DFT results

Task: estimate the SevenNet-0 (machine-learned potential) result for SbO2 (I41/amd).
Answer: volume per atom 15.8 Å^3/atom
In experiments on SbO2 (Pna21), the volume is 12.81 Å³/atom (diffraction).